As measured, LiGaAs2O7 (C2) has a = 6.638, b = 8.181, c = 4.696 Å (single crystal, 293 K, single-crystal X-ray diffraction, on the paper's own axes). As measured, LiGaAs2O7 (monoclinic) has a density of 4.543 g/cm³ (X-ray density from lattice parameters). DFT-PBEsol gives LiGaAs2O7 (space group C2) a density of 4.473 g/cm³, a mean distance to the nearest neighbour of 1.749 Å, a lattice constant a of 6.634 Å, a lattice constant b of 8.240 Å, a lattice constant c of 4.736 Å and a β of the conventional cell of 103.9 °.
DFT-PBEsol gives TaMoC2 (space group R-3m) a density of 11.84 g/cm³, a mean distance to the nearest neighbour of 2.192 Å, a lattice constant a of 3.107 Å, a lattice constant c of 15.14 Å and a mean distance from the Mo site to its 6 nearest neighbours of 2.191 Å.
DFT-PBE gives Mn2 Sn1 V1 (space group Fm-3m) (remark: doubtful) a density of 8.488 g/cm³, a mean distance to the nearest neighbour of 2.609 Å, a lattice constant a of 6.025 Å and a mean distance from the Mn site to its 8 nearest neighbours of 2.609 Å.
DFT-PBE predicts that Hf1 Mn1 O6 Sr2 (space group P4/mmm) (remark: not the ground state) has a density of 6.515 g/cm³, a mean distance to the nearest neighbour of 2.113 Å, a lattice constant a of 4.037 Å, a lattice constant c of 7.891 Å and a mean distance from the Mn site to its 6 nearest neighbours of 1.966 Å.
DFT-r2SCAN gives O3 Sn1 Ti1 (space group Amm2) a density of 5.614 g/cm³, a mean distance to the nearest neighbour of 1.923 Å, a lattice constant a of 3.836 Å, a lattice constant b of 5.648 Å and a lattice constant c of 5.859 Å.
In experiments on LiAg2Sn (Fm-3m), a = 6.592 Å (293 K, diffraction). DFT-PBEsol gives Heusler LiAg2Sn a density of 8.064 g/cm³, a mean distance to the nearest neighbour of 2.837 Å, a lattice constant a of 6.551 Å and a mean distance from the Ag site to its 8 nearest neighbours of 2.837 Å.
DFT-PBEsol predicts that Cd2ZnTe3 (space group Cm) (Cm order) has a density of 5.829 g/cm³, a mean distance to the nearest neighbour of 2.702 Å, a lattice constant a of 7.764 Å, a lattice constant b of 13.45 Å, a lattice constant c of 7.785 Å and a β of the conventional cell of 109.4 °.
Experimentally, Au1 Na3 O3 (P42/mnm) has a density of 5.2 g/cm³ and a = 9.465, c = 4.506 Å (single crystal, X-ray diffraction). DFT-PBEsol predicts that Au1 Na3 O3 (space group P42/mnm) has a density of 5.214 g/cm³, a mean distance to the nearest neighbour of 2.117 Å, a lattice constant a of 9.400 Å, a lattice constant c of 4.526 Å and a mean distance from the Au site to its 4 nearest neighbours of 2.020 Å.